Task: estimate the DFT-PBE result for trigonal Ti3CN2 [P-3m1, trigonal] (remark: without LO-TO splitting).
Answer: highest Γ-point phonon frequency 643 cm^-1

Q: What does DFT-PBE give for a neutral Ge antisite on the C site (Ge_C) (site 1 of 2) in trigonal Si6GeC5 [P31m, trigonal] (36 atoms per supercell, pure elements as reference)?
A: The defect formation enthalpy ΔH_f is 3.8 eV.

In the lab, PtSn4 (orthorhombic PtSn4, Ccce) shows a work function of 4.7 eV (film, (010) face, photoemission secondary electron cut-off).
Q: What does DFT-PBEsol give for an orthorhombic PtSn4(001) slab [Ccce, orthorhombic] (9.6 Å thick)?
A: The vacuum work function is 4.4 eV.

Q: What does DFT-PBEsol give for a rhombohedral AlCu(11-20) slab [R-3m, rhombohedral] (6.9 Å thick)?
A: The average nearest-neighbor distance is 2.532 angstrom, the distance between the top and bottom atomic planes of the slab is 5.610 angstrom and the shortest interatomic distance is 2.463 angstrom.

Q: What does PET-MAD-S 1.6 (machine-learned potential) give for a neutral Cu-site vacancy (V_Cu) in trigonal AgCuAl [P3m1, trigonal] (27 atoms per supercell, pure elements as reference)?
A: The defect formation enthalpy ΔH_f is 0.7 eV.

Task: estimate the DFT-PBEsol result for a wolframite-type nickel(II) tungstate(001) slab (4.9 Å thick).
Answer: surface energy per unit area 1.2 J/m2

Q: What does DFT-PBE give for the (001) surface of CsAgCl2 [Cmcm] (11.6 Å film)?
A: The ionization potential (IP) is 5.5 eV.

Q: What does DFT-r2SCAN give for a neutral O-site vacancy (V_O) (site 3 of 6) in trigonal MgCdZn4O6 [P3m1, trigonal] (supercell size: 36 atoms)?
A: The average outward displacement of the defect's nearest neighbors is -0.199 angstrom and the maximum host-atom displacement Δr_max is 0.331 angstrom.

Task: estimate the DFT (LDA) result for a matlockite PbFCl(100) slab (8.1 Å thick).
Answer: electron affinity 3.3 eV

In experiments on VSi2 (P6222), the work function is 3.2 eV (298 K).
Task: estimate the DFT-r2SCAN result for the (0001) surface of C40 VSi2 [P6422] (10.6 Å film) (remark: doubtful).
Answer: vacuum work function 4.1 eV

Q: What does DFT-PBE give for monoclinic CoNiCuSn [P2_1/m, monoclinic]?
A: The lattice parameter a is 4.714 angstrom, the cell parameter along the b axis is 4.276 angstrom, the length of lattice vector c is 5.350 angstrom, the mass per unit volume is 9.239 g/cc, the average nearest-neighbor distance is 2.570 angstrom and the lattice angle β of the conventional cell is 91.25 °.

Task: estimate the DFT-PBE result for hexagonal Ga2AuBi3 [P6/mmm, hexagonal].
Answer: theoretical band gap E_g 0.0 eV

Task: estimate the DFT-PBEsol result for a neutral Al-site vacancy (V_Al) in a sheet of aluminum nitride (AlN) (supercell size: 32 atoms).
Answer: distance between the outermost atomic planes 0.000 angstrom, average outward displacement of the defect's nearest neighbors 0.089 angstrom and maximum host-atom displacement Δr_max 0.089 angstrom

Q: What does DFT-r2SCAN give for Bi replacing Sn (Bi_Sn) in MgAgAs-type ScAuSn (sublattice concentration 1/8) (remark: doubtful: it includes the strain energy of another functional's geometry)?
A: The substitution energy E_sub is 1.0 eV.

Task: estimate the DFT (LDA) result for Sr4ZrTiMn2O12 [I4/mmm] (remark: not the ground state).
Answer: formation energy per atom -3.1 eV atom⁻¹

Q: What does rVV10 give for a trigonal ordered Si0.5Ge0.25Sn0.25(11-20) slab [P3m1, trigonal] (H-terminated 8.2 Å slab)?
A: The ionization potential (IP) is 4.8 eV.